{"formula": "Janus SnSSe", "xc": "PBE+D3(BJ)", "energy of formation [eV per atom]": -0.45}
{"formula": "ZrTiTa2Si2", "sg": "Amm2", "case": "at 6 GPa", "xc": "DFT-LDA", "density of states within about 0.2 eV of the Fermi level [states/eV per atom]": 0.845}
{"formula": "alpha-cristobalite GeO2", "sg": "P41212", "case": "-1.2% biaxial strain in the (001) plane", "xc": "HSE06@PBE", "computed smallest direct gap [eV]": 5.313, "observed": "unstrained GeO2 (rutile, P42/mnm): band gap = 4.68 eV"}
{"formula": "InAlP2", "sg": "R3m", "case": "+2.4% uniaxial strain along [11-20]", "xc": "DFT-LDA", "mean electron mass [electron masses]": 0.38}
{"formula": "ordered GaTe0.5Se0.5", "case": "two-dimensional crystal", "xc": "PET-OMat-S (machine-learned potential)", "mean in-plane Young's modulus of the sheet [N/m]": 58.79}
{"formula": "Ag2Li2Ta3NbO12", "sg": "R3", "case": "+0.8% (0001) biaxial strain", "xc": "GGA-PBEsol", "volume [Å³ per atom]": 11.5}
{"formula": "Sr2PbTi3O9", "sg": "P4/mmm", "case": "under an applied pressure of 16 GPa", "xc": "GGA-PBE", "remark": "doubtful", "hole mass (harmonic mean over directions) [m_e]": 1.380}
{"formula": "AgRu", "sg": "Ama2", "xc": "GGA-PBEsol", "energy of formation [eV per atom]": 0.59}
{"formula": "Eu2Fe17B3", "sg": "R-3m", "xc": "PBE+U", "largest spin moment on one atom [μB]": 6.730}
{"formula": "Cr3RuCN3", "sg": "P3m1", "xc": "r²SCAN+rVV10", "density of states within about 0.2 eV of the Fermi level [states/eV per atom]": 0.704}
{"formula": "1T-SnSe2", "sg": "P-3m1", "case": "-1.5% strain applied along the [1-100] axis", "xc": "PBE+D3(BJ)", "remark": "without LO-TO splitting", "top optical phonon [cm⁻¹]": 244}
{"formula": "TlPb2", "sg": "P6/mmm", "xc": "revPBE", "density of states within about 0.2 eV of the Fermi level [states/eV per atom]": 0.560}
{"formula": "Ga2AlPAs2", "sg": "Pm", "xc": "RPBE", "computed smallest direct gap [eV]": 1.349}
{"formula": "rutile-type ZrO2", "sg": "P42/mnm", "xc": "GGA-PBEsol", "elastic constant C33 [GPa]": 459.4, "elastic constant C44 [GPa]": 94.15, "Poisson's ratio (Hill average)": 0.304, "observed": "ZrO2 (phase not stated): Poisson's ratio = 0.31 (298 K)"}
{"formula": "RuGe", "sg": "P63/mmc", "case": "starting from the wurtzite structure", "xc": "B3LYP", "computed band gap [eV]": 0.00, "observed": "RuGe (B20 cubic, P213): band gap = 0.15 eV (ceramic, electrical resistivity)"}
{"formula": "β-MoB2", "sg": "R-3m", "xc": "rVV10", "density of states within about 0.2 eV of the Fermi level [states/eV per atom]": 0.324}
{"formula": "D022 HfAl3", "xc": "vdW-DF-cx", "volume [Å³ per atom]": 17.2}
{"formula": "ordered Sc0.5Al0.5N", "sg": "R-3m", "xc": "optB88-vdW", "volume [Å³ per atom]": 9.9}
{"formula": "InAuO", "sg": "P4/mmm", "xc": "GGA-PBE", "energy of formation [eV per atom]": 0.03}
{"formula": "MgTiO3", "sg": "Pm-3m", "xc": "WC", "remark": "doubtful: it includes the strain energy of another functional's geometry", "energy of formation [eV per atom]": -2.61, "observed": "MgTiO3 (R-3): formation enthalpy = -1570 kJ/mol (298 K, Kubaschewski's thermochemical tables)"}
{"formula": "CdZn2S3", "sg": "P3m1", "case": "-0.8% (0001) biaxial strain", "xc": "GGA-PBEsol", "strain normal to the (0001) plane [%]": 0.555}
{"formula": "zinc-blende ZnS", "sg": "F-43m", "case": "-0.8% strain applied along the [001] axis", "xc": "GGA-PBE", "computed smallest direct gap [eV]": 2.000, "observed": "ZnS (sphalerite, F-43m): band gap = 3.8 eV (p-type)"}
{"formula": "MnFePd3Ni3", "sg": "Pmm2", "case": "+1.6% strain applied along the [001] axis", "xc": "PET-OMat-S (machine-learned potential)", "energy relative to the unstrained cell [meV/atom]": 1.295, "uniaxial stress, positive in tension [GPa]": 1.994}
{"formula": "Nowotny–Juza LiZnAs", "xc": "GGA-PBEsol", "lowest optical phonon at the zone centre (negative if imaginary) [cm⁻¹]": 183.2}